Simulation summary

DFT (r2SCAN) gives PbMn2F6 (P-31m, no. 162) (FM spin arrangement) a volume of 15 Å³/atom.
PET-OMat-S (machine-learned potential) predicts that RuSnPb (Ima2, no. 46) has a volume of 21 Å³/atom.
DFT (r2SCAN) predicts that NaBe2Zn2P3 (C2/m, no. 12) (R-3m ordering, 67% unlike pairs) has a volume of 17 Å³/atom.
MACE-MPA-0 (machine-learned potential) predicts that RbRuO3 (R-3m, no. 166) has a volume of 16 Å³/atom.
PET-MAD-S 1.6 (machine-learned potential) predicts that In5CuSe6S2 (R3m, no. 160) has a volume of 25 Å³/atom.
rev-vdW-DF2 gives Ni3GeSe2 (P63/mmc, no. 194) a volume of 16 Å³/atom.
DFT (PBEsol) predicts that HfTe2 (P-3m1) has a volume of 29 Å³/atom.
DFT (r2SCAN) predicts that MgPb2SeTe2 (Immm, no. 71) has a volume of 31 Å³/atom.
MACE-MPA-0 (machine-learned potential) predicts that ZnSiSbP (I212121, no. 24) has a volume of 23 Å³/atom.
DFT (PBEsol) gives SrZn4Sb4 (I4/m, no. 87) a volume of 23 Å³/atom.
r2SCAN-L gives InAs (P63/mmc, no. 194) a volume of 24 Å³/atom. Experimentally, InAs (F-43m) has a volume of 27.79 Å³/atom (diffraction).
DFT-LDA predicts that Ba3PbO4 (Cmmm, no. 65) has a volume of 19 Å³/atom.